* SnMoS4, sheet, +1.6% biaxial strain in its plane: HSE12s theoretical minimum direct band gap 0.275 eV
* Na₃NiO₂ (space group No. 136), without spin polarization: r2SCAN (remark: doubtful: it includes the strain energy of another functional's geometry) energy with respect to the ferromagnetically initialized state 523.2 meV per Ni atom
* cubic SnTiO₃, initial space group: Pm-3m: PBEsol (remark: without LO-TO splitting) top zone-centre optical mode 499 1/cm [measured: SnTiO3 (R-3): highest zone-centre phonon = 706 cm⁻¹ (powder, 300 K, Raman)]
* Cr₆AlSi (space group No. 123): PET-OMat-S (machine-learned potential) arithmetic mean of the Voigt and Reuss shear moduli 107.7 GPa, Hill-averaged Young's modulus 261.1 GPa, C11 299.8 GPa, C12 56.71 GPa, C13 88.21 GPa, C33 296.0 GPa
* pyrochlore Bi2Sn2O7 (space group Fd-3m), -2% biaxial strain in the (110) plane: PBEsol elastic strain energy 10.31 meV per atom, half-trace of the in-plane stress tensor (compression negative) -5.887 GPa
* CoCu₂ (space group No. 164), -3% (0001) biaxial strain: PBEsol+SOC theoretical energy band gap 0.00 eV
* CaPb₂Te₃ (space group No. 164): PBEsol orientationally averaged effective hole mass (harmonic average) 0.177 m0, arithmetic mean of the Voigt and Reuss shear moduli 24.69 GPa, Hill-averaged Young's modulus 62.29 GPa, C11 74.09 GPa, C12 21.37 GPa
* MgIrLi₂ (space group No. 139): SG4 (remark: doubtful: the k-mesh, or the interpolation on it, may be too coarse) mean density of states in a window of roughly ±0.2 eV centred on EF 0.482 states/eV per atom, ⟨vF⟩ 4.425 10⁵ m/s
* CdSnHg₄Zn₂Te₈ (space group No. 8): PET-OMat-S (machine-learned potential) arithmetic mean of the Voigt and Reuss shear moduli 7.16 GPa, Hill-averaged Young's modulus 19.47 GPa, Hill-averaged Poisson ratio 0.359, longitudinal acoustic velocity (polycrystalline average) 2.246 km/s, polycrystalline shear wave velocity 1.054 km/s, Debye temperature ΘD from the average sound velocity 107.8 K
* KCu₂PO₄ (space group No. 121): r2SCAN ΔEf -1.65 eV per atom
* Cs₂SrZn₂S₄ (space group No. 12): RS-DDH theoretical minimum direct band gap 4.035 eV
* Pd₉Ni₂Au (space group No. 123), 9 GPa: LDA magnetization M 0.24 Bohr magnetons per atom
* ordered ZnGeP₀.₅As₁.₅ (space group No. 1), uniaxially strained by -2% along [100]: r2SCAN elastic strain energy 3.208 meV per atom, axial stress under uniaxial loading (tensile positive) -2.298 GPa
* C₆H₈N₂O₂ (space group No. 14), 4 GPa: optB86b-vdW CBM effective mass 2.26 m0
* Mg₂InSbO₆ (space group No. 146): r2SCAN CBM effective mass 0.33 m0
* Ni₂In₃Bi (space group No. 42): HSE06 mean density of states in a window of roughly ±0.2 eV centred on EF 0.359 states/eV per atom
* MgZn₂O₃ (space group No. 156), uniaxially strained by +2.4% along [11-20]: r2SCAN wavenumber of the lowest-lying optical phonon at the Brillouin zone centre (negative if imaginary) 57.31 1/cm, orientationally averaged electronic relative permittivity εr,∞ 3.730, long-wavelength refractive index n∞ averaged over polarisation directions 1.931
* COS (space group No. 160), 2 GPa: r²SCAN+D3(BJ) V/N 17.6 Å3/atom
* Pb₄SnS₅ (space group No. 166), [11-20], [1-100] shear strain component = +6.75%: PET-OMAD-S (machine-learned potential) elastic strain energy 10.66 meV per atom, shear stress component 2.015 GPa
* MnGa₂Al₆ (space group No. 189): PBEsol (remark: without LO-TO splitting) top zone-centre optical mode 329 1/cm
* ZrV₂Te₄ (space group No. 12): PBEsol+DMFT (remark: not the ground state) largest local d moment surviving at long times in the paramagnet 2.723 μB, max. instantaneous d moment 2.997 μB
* GeSiC₃ (space group No. 44): r2SCAN maximum first-shell bond length around silicon 1.912 Å
* Ti₂Co₃Ni₂Al₃ (space group No. 99), ε = +4.5% along [100], all other strain components zero: r2SCAN mean density of states in a window of roughly ±0.2 eV centred on EF 0.511 states/eV per atom, DOS spin polarization near EF 32.29 %, largest single-site spin moment (m_max) 1.342 μB
* Fe₃Ge (space group No. 221): PBEsol V/N 11.5 Å3/atom [measured: Fe3Ge (P63/mmc): volume = 12.21 Å³/atom (diffraction)]